Calculated properties

| crystal | space group | system | functional | remark | result | observed |
|---|---|---|---|---|---|---|
| ordered ZnSe0.25Te0.75 | P3m1 | - | GGA-PBE | without LO-TO splitting | highest phonon wavenumber at q = 0 (without LO–TO splitting) 209 cm^-1 | - |
| VNbO4 | Cmmm | - | GGA-PBEsol | - | density of states N(E) averaged over approximately EF ± 0.2 eV 0.553 states/eV per atom; spin polarization near EF 83.18 %; highest spin magnetic moment among all atomic sites 1.486 μ_B | - |
| YScTa2O8 | P2 | - | r²SCAN | doubtful | conduction-band effective mass 1.87 m₀ | - |
| 2H-barium manganese trioxide | P6_3/mmc | - | PBEsol+U | - | calculated band gap Eg 1.72 eV | - |
| zinc-blende CdS | F-43m | +2% uniaxial strain along [111] | GW (G0W0@LDA) | - | calculated band gap Eg 1.95 eV | unstrained CdS (sphalerite, F-43m): band gap 2.4 eV |
| ZrTa5C6 | P-3m1 | - | r²SCAN | - | cell volume per atom 11.4 Å3/atom | - |
| ordered In0.5Ga0.5Sb | Pmc2_1 | - | GGA-PBE | without LO-TO splitting | highest phonon wavenumber at q = 0 (without LO–TO splitting) 200 cm^-1 | - |
| monoclinic zirconium(IV) oxide | P2_1/c | - | rev-vdW-DF2 | - | calculated smallest valence-to-conduction band gap at the same k-point 3.690 eV | smallest direct gap 5.3 eV (monoclinic, electron energy loss spectroscopy) |
| ordered In0.875Ga0.125Te0.5Se0.5 | Pm | - | MACE-MPA-0+D3(BJ) (machine-learned potential) | - | formation enthalpy -0.38 eV per atom | - |
| wurtzite gallium monoarsenide | P6_3mc | +1.2% [11-20] uniaxial strain | GFN1-xTB (tight binding) | - | cell volume per atom 24.2 Å3/atom | unstrained GaAs (F-43m): volume 22.59 Å³/atom (diffraction) |
| Cd5HgS5Se | P3m1 | at p = 0.5 GPa | r2SCAN+rVV10 | - | mh* (harmonic average over directions) 0.340 m₀ | - |
| InSc2N3 | P-3m1 | with the lattice vectors of YSc2N3 | RPBE | - | calculated band gap Eg 1.04 eV | - |
| germanium(II) fluoride | Pnma | (001) in-plane biaxial strain of +1.5% | PBE+D3(BJ) | - | d_max from Ge to its first coordination shell 1.996 Å; out-of-plane strain normal to (001) -1.193 % | - |
| ordered W0.5Mo0.5Se1.75Te0.25 | P3m1 | - | GFN1-xTB (tight binding) | - | elastic stiffness constant C13 13.75 GPa; elastic stiffness constant C33 90.75 GPa; elastic stiffness constant C44 15.85 GPa; Poisson's ratio (Voigt–Reuss–Hill average) 0.221 | - |
| ordered In0.875Al0.125P0.875As0.125 | Pm | - | GGA-PBEsol | - | conduction-band effective mass 0.05 m₀ | - |
| β-trisilicon tetranitride | P6_3/m | at p = 3 GPa | r²SCAN | - | mh* (harmonic average over directions) 1.009 m₀ | - |
| Au2PdIn3Sn6 | Cm | (100) in-plane biaxial strain of -1.5% | PET-OMAD-S (machine-learned potential) | - | elastic strain energy 2.114 meV/atom; average in-plane stress (tensile positive) -0.903 GPa | - |
| Fe5Ni | Cmmm | (001) in-plane biaxial strain of +1.5% | GGA-PBE | - | d_max from Ni to its first coordination shell 2.519 Å; out-of-plane strain normal to (001) -1.190 % | - |
| Sr2RuSnO6 | I4/m | - | GGA-PBE | - | net spin moment 0.20 μB/atom | - |
| Cd2ZnF6 | P-3m1 | - | rSCAN | - | calculated band gap Eg 3.53 eV | - |
| AgCr11O17 | R3m | - | r²SCAN | - | net spin moment 1.14 μB/atom | - |
| cubic disilver oxide | Pn-3m | - | GGA-PBEsol | without LO-TO splitting | highest phonon wavenumber at q = 0 (without LO–TO splitting) 568 cm^-1 | highest zone-centre phonon 540 cm⁻¹ (powder, 300 K, far-infrared absorption) |
| PtCuAl2 | P-3m1 | - | PET-MAD-S 1.6 (machine-learned potential) | - | cell volume per atom 16.2 Å3/atom | - |
| CoAl3 | P4/mmm | -1.2% [100] uniaxial strain | GGA-PBE | - | cell volume per atom 14.1 Å3/atom | - |